Computed values

FeBiO$_2$S [No. 25]
functional: optB88-vdW
remark: doubtful: it includes the strain energy of another functional's geometry
E$_{form}$: -0.85 eV per atom

ordered TiSi$_{0.625}$Ge$_{0.375}$ [No. 10], +4.5% biaxial strain parallel to (001), zero out-of-plane strain
functional: GGA-PBEsol
density of states N(E) averaged over approximately E$_F$ ± 0.4 eV: 0.660 states/eV per atom
elastic strain energy: 47.46 meV atom⁻¹
average in-plane normal stress (+ tensile, − compressive): 10.21 GPa

Ti$_2$CN [No. 166], (0001) plane strained biaxially by +3%
functional: GFN1-xTB (tight binding)
volume: 9.9 A^3/atom

Ga$_2$SeTe$_2$, sheet
functional: GGA-PBEsol
density of states N(E) averaged over approximately E$_F$ ± 0.2 eV: 0.402 states/eV per atom

ordered Cd$_{0.75}$Hg$_{0.25}$O [No. 221]
functional: WC
density of states N(E) averaged over approximately E$_F$ ± 0.4 eV: 0.096 states/eV per atom

Bi2Te3 [R-3m], +0.8% biaxial strain in the (0001) plane
functional: GFN1-xTB (tight binding)
volume: 30.4 A^3/atom
observed: unstrained Bi2Te3 (R-3m): volume = 33.87 Å³/atom (diffraction)

ordered W$_{0.25}$Mo$_{0.75}$Te$_2$ [No. 6]
functional: PBE+D3(BJ)
E$_{form}$: -0.22 eV per atom

ordered Sn$_{0.25}$Si$_{0.75}$ [No. 31]
functional: SevenNet-0 (machine-learned potential)
remark: without LO-TO splitting
maximum zone-center phonon frequency (no LO-TO splitting): 423 cm⁻¹

chalcopyrite InAgSe$_2$, (001) plane strained biaxially by +2%
functional: r²SCAN
minimum optical phonon frequency ω$_{min}$ at the Γ point (imaginary modes negative): 25.12 cm⁻¹

Sc3InN4 [R-3m], at 20 GPa
functional: GGA-PBEsol
lattice parameter a: 3.119 Å
lattice parameter c: 30.18 Å
ρ$_{calc}$: 5.990 g/cm^3
⟨d$_{NN}$⟩: 2.182 Å

VSn$_2$Se$_6$, sheet
functional: BLYP
vacuum work function: 5.40 eV

SiC [No. 194], at 10 GPa
functional: GGA-PBEsol
volume: 8.1 A^3/atom
observed: SiC (R3m) at ambient pressure: volume = 10.36 Å³/atom (diffraction)

ordered Sn$_{0.5}$Ge$_{0.5}$ [No. 119]
functional: GGA-PBEsol
minimum optical phonon frequency ω$_{min}$ at the Γ point (imaginary modes negative): 59.57 cm⁻¹

MoZr2SiO8 [P-42m], at 7.5 GPa
functional: GGA-PBE
volume: 10.3 A^3/atom

FeBiLaScO$_6$ [No. 146]
functional: GGA-PBEsol
remark: doubtful
average electron effective mass: 2.79 mₑ

KNaTa2O6 [P4/mmm], -1.2% biaxial strain in the (110) plane
functional: rSCAN
calculated bandgap energy: 2.61 eV